Calculated properties

Q: What does LDA give for monoclinic CuOF (space group C2/m) (remark: doubtful: it includes the strain energy of another functional's geometry)?
A: The energy of formation is -0.89 eV per atom.

Task: estimate the r2SCAN result for orthorhombic TiCrSb (space group Pnma) (constrained to the ZrCrSb lattice) (remark: doubtful).
Answer: density of states within about 0.4 eV of the Fermi level 0.639 states/eV per atom and largest spin moment on one atom 3.571 μB

Task: estimate the r2SCAN result for tetragonal MgPd5Cd2 (space group I4/mmm) (constrained to the MgPd5Zn2 lattice).
Answer: mean distance to the nearest neighbour 2.668 Å and mean distance from the Cd site to its 12 nearest neighbours 2.779 Å

Task: estimate the rev-vdW-DF2 result for trigonal Sb2CuTe4 (space group P3m1).
Answer: volume 30.1 Å³ per atom

Q: What does PET-OMat-S (machine-learned potential) give for trigonal VMo2Se2Te4 (space group P3m1) (remark: doubtful: it includes the strain energy of another functional's geometry)?
A: The energy of formation is -0.40 eV per atom.

Q: What does PET-OMat-S (machine-learned potential) give for tetragonal MnFe5Ni2 (space group P42/mmc)?
A: The energy of formation is 0.07 eV per atom.

Q: What does PET-OMAD-S (machine-learned potential) give for orthorhombic GeSi2O6 (space group C222)?
A: The volume is 14.7 Å³ per atom.

Task: estimate the PBEsol result for Co2PtNi9 (space group P4/mmm).
Answer: volume 10.8 Å³ per atom

Q: What does PBEsol give for tetragonal Zr2N2O (space group I4/mmm) ((100) in-plane biaxial strain of +3%, no out-of-plane cell relaxation)?
A: The static permittivity is 17.9.

Q: What does r²SCAN+D3(BJ) give for tetragonal OsO4 (space group I-42m) (pressure: 4 GPa)?
A: The hole mass (harmonic mean over directions) is 3.180 m_e.

Q: What does r2SCAN give for tetragonal Zr8V (space group I4/mmm) (+1.5% (001) biaxial strain)?
A: The volume is 22.4 Å³ per atom.

Task: estimate the r²SCAN+rVV10 result for rock-salt CaO (space group Fm-3m).
Answer: volume 13.8 Å³ per atom
Measurements on it find a volume of 13.92 Å³/atom (298 K, diffraction).

Q: What does PBEsol give for orthorhombic La2PdPtAu2Al4 (space group Amm2)?
A: The volume is 20.0 Å³ per atom.

Task: estimate the PBEsol+SOC result for tetragonal Fe3B2 (space group P4/mbm) (pressure: 6 GPa).
Answer: net moment 0.97 μB per atom

Q: What does LAK give for trigonal W3S2Se2Te2 (space group P3m1) (ordering with P3m1 symmetry, 4% of pairs unlike)?
A: The calculated band gap is 0.28 eV.

Q: What does r2SCAN give for tetragonal Hf2MoCd (space group P4/mmm) (constrained to the Hf2MoIn lattice)?
A: The elastic constant C13 is 89.08 GPa, the elastic constant C33 is 147.9 GPa, the elastic constant C44 is 46.02 GPa, the Poisson's ratio (Hill average) is 0.322, the longitudinal speed of sound in a polycrystal is 3.970 km/s and the transverse speed of sound in a polycrystal is 2.034 km/s.

Task: estimate the r2SCAN result for hexagonal LaGa2 (space group P6/mmm) (-3.6% (11-20) biaxial strain) (remark: without LO-TO splitting).
Answer: top optical phonon 268 cm⁻¹

Task: estimate the GAM result for tetragonal Zr5TaGe4 (space group P4/m) ((001) in-plane biaxial strain of +2%, no out-of-plane cell relaxation).
Answer: energy relative to the unstrained cell 14.01 meV/atom and mean in-plane stress, positive in tension 6.201 GPa

Q: What does HSE06+D3(BJ) give for triclinic Ti4S6TeSe (space group P1)?
A: The calculated band gap is 0.77 eV.

Q: What does rev-vdW-DF2 give for monoclinic MoSbBi (space group C2/m) (remark: doubtful: it relaxed to a cell whose proportions differ from the given one's by over 8%)?
A: The density of states within about 0.2 eV of the Fermi level is 0.559 states/eV per atom.

Q: What does rVV10 give for WMo2NbSe8 (space group P3m1)?
A: The elastic constant C33 is 56.48 GPa, the elastic constant C44 is 12.04 GPa and the Poisson's ratio (Hill average) is 0.257.

Task: estimate the r2SCAN result for Cr4TlGa (space group P4/nmm) (remark: doubtful: the cells may be in different spin or electronic states, so their differences needn't come from the stated change).
Answer: density of states within about 0.4 eV of the Fermi level 0.536 states/eV per atom

Task: estimate the PET-OMat-S (machine-learned potential) result for Fe3Ni7 (space group C2/m).
Answer: energy of formation -0.07 eV per atom

Task: estimate the r²SCAN+rVV10 result for rhombohedral FeBr3 (space group R-3) (pressure: 1 GPa).
Answer: change in volume -4.717 %